DFT results

| Crystal | Space group | System | Theory | Remark | Result | observed |
|---|---|---|---|---|---|---|
| Zn3TeO6 | R3 | Fe_{Zn} defect (site 1 of 3), x_Fe = 16.7% | RPBE | doubtful: the moment doesn't fit the electron count, so bands are partly filled on this k-mesh | net spin moment of the cell 4.17 μB; largest spin moment on one atom 3.711 μB | - |
| Mg2GeSiN4 | P21 | - | DFT-LDA | - | formation energy -1.2 eV/atom | - |
| rutile HfO2 | P42/mnm | (001) surface, 8.0 Å film | DFT (PBEsol) | doubtful | calculated smallest direct gap 3.221 eV | bulk HfO2 (monoclinic, P21/c): smallest direct gap 5.61 eV (powder, 300 K, diffuse reflectance) |
| (001)-oriented Cu3Ni2 surface | C2/m | 11.8 Å thin film | DFT (PBEsol) | - | surface energy 2.7 J/m2 | - |
| As2S3 | C2/m | C_{As} defect (6-fold site), substitution level 1/12 | rVV10 | doubtful | substitution energy 2.5 eV | - |
| (001)-oriented TaLuO4 surface | P2/c | 5.2 Å thin film | HSE06@PBE | - | electron affinity 3.0 eV | - |
| cubic diamond (C) | - | (110) facet, film thickness: 3.8 Å, termination: H | HSE06@PBE | - | electron affinity 0.9 eV | - |
| BiCsF6 | - | (11-20)-oriented film, ~8 Å thick, outermost F replaced by Cl | DFT (PBEsol) | - | calculated band gap 2.4 eV | - |
| (001)-oriented Ge7Si surface | C2/m | film thickness: 8.0 Å, termination: H | DFT (PBE) | - | calculated smallest direct gap 1.206 eV | - |
| Ga2InYN4 | I-4 | Pb_{Y} defect, substitution level 1/4 | AM05 | doubtful | net spin moment of the cell 0.373 μB; largest spin moment on one atom 0.052 μB | - |
| MoWS2Se2 | Cm | - | r2SCAN+D3(BJ) | - | lattice constant a 26.15 Å; lattice constant b 3.232 Å; lattice constant c 5.592 Å; density 7.220 g/cm³; mean distance to the nearest neighbour 2.441 Å; β of the conventional cell 102.3 ° | - |
| HfZr2CN2 | P3m1 | - | PET-OMat-S (machine-learned potential) | - | elastic constant C44 158.4 GPa; Poisson's ratio (Hill average) 0.241 | - |
| NbAsBr | Cm | - | r2SCAN meta-GGA | doubtful: it includes the strain energy of another functional's geometry | formation energy -0.6 eV/atom | - |
| (001)-oriented Hf3SnO8 surface | Immm | 10.2 Å thin film | DFT (PBEsol) | - | surface energy 1.3 J/m2 | - |
| (100)-oriented AgKTe surface | P4/nmm | 9.4 Å thin film | PBE+D3(BJ) | doubtful: it includes the strain energy of another functional's geometry | surface energy 0.5 J/m2 | - |
| (11-20)-oriented CdS surface | P63/mmc | 11.5 Å thin film | DFT (PBE) | - | electron affinity 4.7 eV | CdS (P63mc): electron affinity 4.5 eV |